First-principles data

## CaMg2P2 (P-3m1)
r2SCAN+rVV10 results
calculated smallest direct gap: 2.788 eV

## beta-AuSe (C2/m, monoclinic), uniaxial [001] strain of +1%
r2SCAN+D3(BJ) results
lattice constant a: 8.288 Å
lattice constant b: 3.681 Å
lattice constant c: 6.418 Å
density: 9.729 g/cm³
mean distance to the nearest neighbour: 2.447 Å
shortest distance from Se to its first shell of neighbours: 2.430 Å
measured: AuSe (C2/m): a = 8.355, b = 3.663, c = 6.262 Å (X-ray diffraction, on the paper's own axes)